Simulation summary

CHGNet 0.3.0 (machine-learned potential) predicts that TaMoN₂ [P6̄m2] (at 2 GPa) has a volume per atom of 10.5 Å³ per atom.

SevenNet-l3i5 (machine-learned potential) gives BiVSi₂S₂ [P4mm] a volume per atom of 17.7 Å³ per atom.

PET-OMat-S (machine-learned potential) gives NiSe₂ [Pa3̄] a volume per atom of 17.5 Å³ per atom. Experiment gives NiSe2 (Pa-3) a volume of 17.65 Å³/atom (diffraction).

DFT (PBE) predicts that TaWC [C2/m] (-2.4% isotropic strain within the (001) plane) has a volume per atom of 12.8 Å³ per atom.

DFT (PBEsol) gives Sc₃In₂N₅ [R3̄m] (+1.2% isotropic strain within the (0001) plane) a volume per atom of 12.0 Å³ per atom.

DFT (PBEsol) predicts that Si₅Ge₁₁ [P3m1] has a volume per atom of 21.8 Å³ per atom.

vdW-DF2 gives PdFe2 [Immm] (remark: doubtful: it relaxed to a cell whose proportions differ from the given one's by over 8%) a volume per atom of 14.6 Å³ per atom.

r2SCAN meta-GGA gives GaAl₂PAs₂ [I4̄m2] a volume per atom of 22.0 Å³ per atom.

DFT-LDA predicts that HfWN [P31m] (+0.8% isotropic strain within the (112̄0) plane) has a volume per atom of 13.2 Å³ per atom.

DFT (PBE) gives PrMnCo [Ima2] a volume per atom of 15.9 Å³ per atom.

PET-OMAD-S (machine-learned potential) gives Ta₂O₅ [C2/m] (remark: doubtful) a volume per atom of 13.8 Å³ per atom. Experiment gives Ta2O5 (Pmmm) a volume of 12.73 Å³/atom (diffraction).

DFT (PBE) gives LiLaSnP₂ [Pmmm] a volume per atom of 21.3 Å³ per atom.